Calculated properties

[HSE12s] CdHg3STe3 in Pmm2, constrained to the ZnHg3STe3 lattice: theoretical smallest valence-to-conduction band gap at the same k-point = 0.400 eV
[DFT (r2SCAN)] Au3Sc3S3Te2Se in Cm: theoretical smallest valence-to-conduction band gap at the same k-point = 0.644 eV
[CAM-B3LYP] K2InBr4Cl in I4mm: theoretical smallest valence-to-conduction band gap at the same k-point = 6.599 eV
[MS0] NaSrTiBiO6 in F-43m, constrained to the NaSrZrBiO6 lattice: theoretical smallest valence-to-conduction band gap at the same k-point = 0.624 eV
[M06-SX] CdHg3Te4 in Pmn21, -0.75% (001) biaxial strain: theoretical smallest valence-to-conduction band gap at the same k-point = 0.465 eV
[hybrid DFT (HSE06)] In2SnS4 in Cmcm, constrained to the Sc2SnS4 lattice: theoretical smallest valence-to-conduction band gap at the same k-point = 1.332 eV
[DFT (PBEsol)] MgAl2PbO6 in R3: theoretical smallest valence-to-conduction band gap at the same k-point = 1.460 eV
[r2SCAN50] C10H12O8 in P-1, 2 GPa: theoretical smallest valence-to-conduction band gap at the same k-point = 7.780 eV
[sX-LDA] Ti2WS2Se4 in P3m1 (remark: doubtful: the gap is so narrow that the bands may be crossed or inverted): theoretical smallest valence-to-conduction band gap at the same k-point = 1.039 eV
[vdW-DF3-opt1] C4H2N4S4 in C2/c, at 6 GPa: theoretical smallest valence-to-conduction band gap at the same k-point = 2.860 eV
[hybrid DFT (HSE06)] scheelite-type barium tungstate, relaxed from C2/c (remark: doubtful: a label or description may not fit the structure that was computed): theoretical smallest valence-to-conduction band gap at the same k-point = 6.263 eV, ΔE relative to I41/a = 0.000 meV/atom
[PBEsol+U] MgCdZn2O4 in I-4m2: theoretical smallest valence-to-conduction band gap at the same k-point = 2.044 eV
[mTASK] palmierite-type Ba3Nb2O8, +1% (0001) biaxial strain: theoretical smallest valence-to-conduction band gap at the same k-point = 6.479 eV
[HSE12s] AlGa3Sn4O14 in P1: theoretical smallest valence-to-conduction band gap at the same k-point = 3.707 eV
[GW (G0W0 from PBEsol)] SrLi2O2 in I41/amd: theoretical smallest valence-to-conduction band gap at the same k-point = 4.823 eV
[hybrid DFT (HSE06)] Rb2SrSn2S4 in C2/m, -1% biaxial strain in the (001) plane: theoretical smallest valence-to-conduction band gap at the same k-point = 1.448 eV, strain energy = 1.203 meV/atom, average in-plane stress (tensile positive) = -0.520 GPa
[DFT (PBEsol)] ScAl2Ga2N5 in I-4m2, -0.5% (001) biaxial strain: theoretical smallest valence-to-conduction band gap at the same k-point = 2.428 eV
[B1WC] CFN in Imm2, at 1 GPa: theoretical smallest valence-to-conduction band gap at the same k-point = 7.677 eV
[DFT (r2SCAN)] PbGeSO6 in P312: theoretical smallest valence-to-conduction band gap at the same k-point = 3.751 eV
[HSE06+D3] HfSnS4 in C2/m: theoretical smallest valence-to-conduction band gap at the same k-point = 1.762 eV
[vdW-DF-cx] Cd3Zn2Te5 in Cm, -0.8% biaxial strain in the (100) plane: theoretical smallest valence-to-conduction band gap at the same k-point = 0.847 eV [measured: Zn0.40Cd0.60Te (alloy, F-43m): band gap = 1.84 eV (film, 4.5 K, exciton photoluminescence plus binding energy)]
[evGW0@r2SCAN] Ca3ZnO4 in Amm2: theoretical smallest valence-to-conduction band gap at the same k-point = 4.427 eV, median energy of optical excitations = 10.25 eV
[DFT (PBEsol)] Na3LuCl6 in R3: theoretical smallest valence-to-conduction band gap at the same k-point = 5.355 eV
[optB86b-vdW] InScZnO4 in R3m, -1% (0001) biaxial strain: theoretical smallest valence-to-conduction band gap at the same k-point = 1.861 eV